First-principles data

HSE gives the (110) surface of Hf3ZrC4 [P4/mmm] (4.6 Å film) (remark: doubtful: it includes the strain energy of another functional's geometry) a surface energy of 1.9 J/m².
SCAN predicts that a chromium-for-tin substitution (CrSn) in ilmenite CdSnO$_3$ (1 in 8) has a net μ$_{spin}$ per cell of 2 Bohr magnetons and a largest local spin magnetic moment μ$_{spin}$ of 2.134 Bohr magnetons.
GGA-PBEsol predicts that the neutral palladium vacancy (VPd) in Li$_2$PdTeO$_6$ [R3] (40-atom cell, from the pure elements) has a formation enthalpy of 6.7 eV.
r²SCAN gives Pb substituting for Zr (next to 6 C) in Zr8In2C3N3 [P-3m1] (1 in 24) an average DOS within approximately ±0.4 eV of the Fermi level of 0.306 states/eV per atom.
GGA-PBEsol predicts that Cs$_2$OsCl$_4$Br$_2$ [I4/mmm] has an a-axis length of 7.357 Å and a lattice parameter c of 9.995 Å.
GGA-PBEsol predicts that a titanium-for-indium substitution (TiIn) in In$_2$Si$_2$O$_7$ [C2/m] (1 in 8) has an energy of substitution of -2.7 eV.
r²SCAN predicts that a (1 0 0)-oriented CoVO$_4$ surface [Cmcm] (8.1 Å film) (remark: doubtful: the run may have ended in a false, metastable or unconverged electronic or spin state) has a WF of 6.0 eV.
GGA-PBEsol predicts that a germanium-for-phosphorus substitution (GeP) (3-fold site) in Ca$_3$Cu$_2$Zn$_2$P$_4$ [P$\bar{3}$m1] (1 in 12) has an energy of substitution of 1.3 eV.
GGA-PBEsol predicts that In$_3$Ga$_2$P$_5$ [Imm2] (remark: without LO-TO splitting) has a highest optical phonon frequency at Γ of 362 cm^-1.
vdW-DF3-opt2 gives a (1 1 0)-oriented Zr$_8$N$_3$O$_2$ surface [C2/m] (5.5 Å film) a WF of 3.5 eV.
MACE-MPA-0 (machine-learned potential) predicts that a bromine-for-oxygen substitution (BrO) (4-fold site) in orthorhombic LaTiO$_3$ [Pnma] (1 in 24) has an energy of substitution of 6.1 eV.
Experiment gives undoped LiTaO3 (R3c) a band gap of 4.8 eV (powder, UV-vis diffuse reflectance). HSEsol gives a gallium-for-lithium substitution (GaLi) in ferroelectric LiTaO$_3$ [R3c] (1 in 8) (remark: doubtful: the moment doesn't fit the electron count, so bands are partly filled on this k-mesh) a calculated maximum bandgap in the neighbourhood of the Fermi energy of 4.947 eV, a calculated E$_{gap}$ (HOMO-LUMO) of 0.000 eV, a net μ$_{spin}$ per cell of 0.750 Bohr magnetons and a largest local spin magnetic moment μ$_{spin}$ of 0.116 Bohr magnetons.
HSE gives a hafnium-for-scandium substitution (HfSc) in Mg$_2$Sc$_2$Ag$_3$ [R$\bar{3}$m] (1 in 8) an average DOS within approximately ±0.4 eV of the Fermi level of 0.469 states/eV per atom.
WC gives the neutral platinum vacancy (VPt) in Mn$_2$PtNi$_5$ [Pbam] (32-atom cell) an average DOS within approximately ±0.4 eV of the Fermi level of 1.188 states/eV per atom, a spin polarization near E$_F$ of 8.94 %, a net μ$_{spin}$ per cell of 37.46 Bohr magnetons and a largest local spin magnetic moment μ$_{spin}$ of 3.265 Bohr magnetons.
HSEsol gives VZnCd2Ga3 [C2/m] (remark: doubtful: the cell and its end members may not have kept one structure) an alloy formation enthalpy from the R$\bar{3}$m parent compounds VZn$_3$Ga$_3$ and VCd$_3$Ga$_3$ of 10.29 meV per atom.
HSE predicts that a (1 1 0)-oriented chalcopyrite GaAlAs$_2$ surface [I$\bar{4}$2d] (10.0 Å film) has an EA of 4.2 eV.